DFT results

According to GGA-PBEsol, monoclinic potassium hexafluoroyttrate (remark: without LO-TO splitting) has a top zone-centre optical mode of 459 1/cm.
According to rVV10, Heusler Mn2VAl (Fm-3m, cubic) has a formation enthalpy of -0.33 eV/atom.
According to r²SCANh, monoclinic YCl3 (yttrium trichloride) (C2/m, monoclinic) has a calculated min. direct gap of 6.19 eV.
At the vdW-DF3-opt2 level, HoCoO3 (Pnma) shows a formation enthalpy of -2.56 eV/atom.
According to revPBE, triclinic Na2Be4(B2O5)(BO3)2 (P1, triclinic) has a formation enthalpy of -2.38 eV/atom.
At the optB88-vdW level, columbite nickel(II) niobate shows a Ni spin moment of 1.52 Bohr magnetons.
At the r²SCAN level, orthorhombic CdSb (cadmium monoantimonide) (Pbca, orthorhombic) shows a formation enthalpy of -0.11 eV/atom. In the lab, it shows a formation enthalpy of -14.4 kJ/mol (298 K).
According to r²SCAN, Fe2BP3O12 (P63/m) has a cell volume per atom of 11.6 Å3/atom. In experiments on it, the volume is 11.49 Å³/atom (293 K, diffraction).
At the GGA-PBEsol level, tetragonal Pb2MnO4 (P-42_1c, tetragonal) (remark: in its own antiferromagnetic order) shows a net spin moment of 0.00 Bohr magnetons per atom.
According to PBE0, siderite (FeCO3) (R-3c) has a static dielectric constant of 7.8. When it is measured, the static permittivity is 6.78 (siderite, natural mineral).
At the GGA-PBEsol level, monoclinic silver orthovanadate shows a formation enthalpy of -1.10 eV/atom.
At the BEEF-vdW level, lanthanum zirconium oxide pyrochlore shows a K0 of 153 GPa. Experimentally, it has a bulk modulus of 168 GPa (powder, synchrotron XRD in a diamond anvil cell).
At the QSGW level, monoclinic Na2CdGe2S6 (Cc, monoclinic) (geometry optimized with r2SCAN) shows a calculated min. direct gap of 4.67 eV.
At the optB86b-vdW level, zinc-blende cadmium monosulfide shows a K0 of 59 GPa. As measured, CdS (hexagonal, P63mc) has a bulk modulus of 59 GPa (polycrystal, 293 K).
At the r²SCAN0 level, monoclinic NaV2O4 (C2/c, monoclinic) shows a calculated band-gap energy of 2.24 eV.
At the r²SCAN0 level, Ba5Nb4O15 (P-3m1) (on the r2SCAN structure) shows a calculated band-gap energy of 5.19 eV. Measurements on it find a band gap of 3.59 eV (powder, UV-vis diffuse reflectance).
At the revPBE+D3 level, L12 YPd3 (Pm-3m, cubic) shows a net spin moment of 0.00 Bohr magnetons per atom.
According to CAM-B3LYP, Pb2V2O5(SeO3)2 (P-1) (on the r2SCAN structure) has a calculated band-gap energy of 6.68 eV. As measured, Pb2V2O5(SeO3)2 (triclinic) has a band gap of 2.39 eV.
At the DFT-LDA level, tetragonal BiCuOSe (bismuth copper selenium oxide) (P4/nmm, tetragonal) shows a longitudinal elastic wave velocity of 3.96 km/s, a transverse speed of sound of 2.02 km/s and a θ_Debye of 264 K. When it is measured, the longitudinal speed of sound is 3290 m/s, the transverse speed of sound is 1900 m/s, or 1.9 km/s (298 K) and the Debye temperature is 243 K (298 K, from elastic constants).
At the HSE level, α-thorium dicarbide shows a lattice parameter a of 6.756 Å, a unit-cell edge length b of 4.182 Å, a unit cell dimension c of 6.730 Å and a lattice angle β of 102.76 deg. As measured, it has a = 6.691, b = 4.231, c = 6.744 Å (monoclinic C2/c, powder, on the paper's own axes).
According to r²SCAN0, orthorhombic CrOCl (chromium(III) oxide chloride) (Pmmn, orthorhombic) (geometry from r2SCAN+U with rVV10 dispersion) has a calculated band-gap energy of 4.74 eV. Experiment gives it a band gap of 3.2 eV.
According to HSE06, corrected for spin-orbit coupling, Heusler Pd2TiSn (Fm-3m, cubic) has a formation enthalpy of -0.73 eV/atom.
According to r²SCAN with independent particles and HSE06's gap, at 589 nm, monoclinic B4C (tetraboron carbide) (Cm, monoclinic) (geometry optimized with r2SCAN) has a refractive index of 2.66 and an optical anisotropy Δn of 0.0557. When B4C (trigonal, R-3m) is measured, the refractive index is 3.231 (at 589 nm).
According to rev-vdW-DF2, Ni2NbSn (Fm-3m) has a cell volume per atom of 14.6 Å3/atom. Experiment gives it a volume of 14.74 Å³/atom (diffraction).
At the HSE06+D3 level, tetragonal BiOCl (P4/nmm) shows a calculated min. direct gap of 4.19 eV. In experiments on it, the smallest direct gap is 3.5 eV (298 K, optical absorption).
At the HSE06+D3 level, monoclinic Ba3V4O13 (C2/c, monoclinic) shows a cell volume per atom of 16.3 Å3/atom. In experiments on it, the volume is 16.68 Å³/atom (diffraction).
At the r²SCAN+D4 level, ferruccite (NaBF4) (Cmcm) shows a calculated band-gap energy of 9.17 eV.
At the vdW-DF3-opt2 level, B1 manganous oxide shows a Mn spin moment of 4.00 Bohr magnetons. Experimentally, it has an ordered moment of 5 μB (for Mn, neutron diffraction).
According to HSEsol, chromite (FeCr2O4) has a calculated min. direct gap of 2.98 eV. In experiments on FeCr2O4 (Fddd), the band gap is 2.5 eV (single crystal, 10 K, optical conductivity onset from reflectivity).
According to r²SCAN+rVV10 with independent particles and HSE06's gap, where absorption reaches 1 per μm, tetragonal Ba4Ga4SnSe12 (P-42_1c, tetragonal) (geometry: r2SCAN-rVV10) has a calculated optical bandgap of 2.47 eV. Experiment gives it a band gap of 2.16 eV (tetragonal).
According to vdW-DF3-opt2, Ni3Sn-type LaAl3 (P63/mmc) has a lattice parameter a of 6.659 Å and a unit cell dimension c of 4.593 Å. When it is measured, a = 6.662, c = 4.609 Å (powder, X-ray diffraction).
At the optB88-vdW level, B2 LaMg (Pm-3m) shows a lattice parameter a of 3.946 Å. When it is measured, a = 3.963 Å (CsCl type).